{"formula": "SrCoCu2O4", "sg": "P4/mmm", "xc": "CHGNet 0.3.0 (machine-learned potential)", "mean atomic volume [Å3/atom]": 13.5}
{"formula": "IrTeI", "sg": "P3m1", "xc": "r2SCAN+D3(BJ)", "remark": "doubtful: two programs disagree under rev-vdW-DF2", "m_h* (harmonic average over directions) [m₀]": 0.611}
{"formula": "YMoB4", "sg": "P6/mmm", "xc": "DFT (PBEsol)", "bulk modulus [GPa]": 238}
{"formula": "Cs2Rb3LiF6", "sg": "C2", "xc": "MS0", "remark": "doubtful: it includes the strain energy of another functional's geometry", "E_f [eV/atom]": -2.65}
{"formula": "Ca2Zn3Si", "sg": "R-3m", "xc": "HSE06 hybrid DFT", "electronic DOS in a window of about ±0.2 eV centered on the Fermi energy [states/eV per atom]": 0.381}
{"formula": "Cs2SrMnI5Br", "sg": "I4mm", "xc": "DFT (PBEsol)", "mean atomic volume [Å3/atom]": 41.8}
{"formula": "Sc3MgGa2", "sg": "P4/mmm", "xc": "GAM", "mean atomic volume [Å3/atom]": 20.1}
{"formula": "rhombohedral LaAlO3", "sg": "R-3c", "case": "+2.4% biaxial strain in the (10-10) plane", "xc": "DFT (PBEsol)", "mean atomic volume [Å3/atom]": 11.1, "experiment": "unstrained LaAlO3 (R-3c): volume = 10.85 Å³/atom (diffraction)"}
{"formula": "LiZnAs", "sg": "F-43m", "case": "lattice parameters set to LiZnP values", "xc": "HSE06 hybrid DFT", "theoretical smallest direct gap [eV]": 2.231, "experiment": "unstrained LiZnAs (F-43m): band gap = 1.5 eV (direct)"}
{"formula": "marcasite-type FeSe2", "sg": "Pnnm", "xc": "PET-OMAD-S (machine-learned potential)", "κ_l,avg (300 K) [W m-1 K-1]": 26.17, "orientation-averaged phonon thermal conductivity at 300 K for isotopically pure material [W m-1 K-1]": 30.41, "experiment": "thermal conductivity = 7.96 W/(m K) (polycrystal, 99.7% dense, 300 K, less the electrons' part, laser flash)"}
{"formula": "Tl2PdHgCl6", "sg": "C2/m", "xc": "DFT-LDA", "min. optical phonon freq. at Γ (imag. as negative) [cm-1]": 35.47}
{"formula": "Ir5InAl4", "sg": "P4/mmm", "xc": "r2SCAN meta-GGA", "crystallographic density D_x [g cm⁻³]": 13.93, "mean nearest-neighbor separation [Å]": 2.595, "cell parameter a [Å]": 2.980, "cell parameter along the c axis [Å]": 15.88, "average nearest-neighbor distance at the 14-coordinate In site [Å]": 2.975}
{"formula": "MgCd3Te4", "sg": "P3m1", "case": "lattice parameters set to MgZn3Te4 values", "xc": "TM", "theoretical electronic band gap [eV]": 1.79}
{"formula": "Ca2MgZn3", "sg": "R-3m", "xc": "r2SCAN meta-GGA", "(ρλ)_c [10⁻¹⁶ Ω m²]": 11.79}
{"formula": "Hg5S2Se3", "sg": "R3m", "xc": "r2SCAN meta-GGA", "min. optical phonon freq. at Γ (imag. as negative) [cm-1]": 16.22}
{"formula": "Mg6Ga3Si2Ge", "sg": "C2", "case": "(001)-plane biaxial strain: -2.4%", "xc": "PBEsol+D3(BJ)", "electronic DOS in a window of about ±0.4 eV centered on the Fermi energy [states/eV per atom]": 0.218}